Superconducting temperature: calculated and measured

alpha-ThSi2
- calculated, isotropic Eliashberg theory in PBEsol: 3 K
- calculated, anisotropic Eliashberg theory in PBEsol: 3.1 K
- lab: 3.2 K (ThSi2 type (tI12))
- lab: 3.16 K (α)

hexagonal close-packed Re
- calculated, r²SCAN, by McMillan's formula: 6.5 K
- calculated, r²SCAN: 6.2 K
- calculated, r²SCAN, by Allen and Dynes formula: 6.7 K
- calculated, PBEsol with spin–orbit coupling, by McMillan's formula: 1.8 K
- calculated, anisotropic Eliashberg theory in r²SCAN: 6.9 K
- calculated, PBEsol with spin–orbit coupling: 1.6 K
- calculated, isotropic Eliashberg theory in r²SCAN: 6.2 K
- calculated, PBEsol with spin–orbit coupling, by Allen and Dynes formula: 1.8 K
- lab: 1.7 K (roughly)
- lab: 1.697 K (hexagonal)
- lab: 1.698 K (hcp)

CsCl-type CaHg (Pm-3m)
- calculated, PBEsol with spin–orbit coupling, by McMillan's formula: 0.16 K
- calculated, PBEsol with spin–orbit coupling, by Allen and Dynes formula: 0.16 K
- calculated, PBEsol with spin–orbit coupling: 0.14 K
- calculated, r²SCAN: 0 K
- lab: 1.6 K (B2 (CsCl type))

W (Pm-3n)
- calculated, r²SCAN: 0 K
- calculated, PBEsol with spin–orbit coupling: 0 K
- calculated, Eliashberg theory (on r²SCAN's linear response, with PBEsol's spin-orbit correction), by isotropic Eliashberg theory: 0 K
- lab: 3.1 K (β)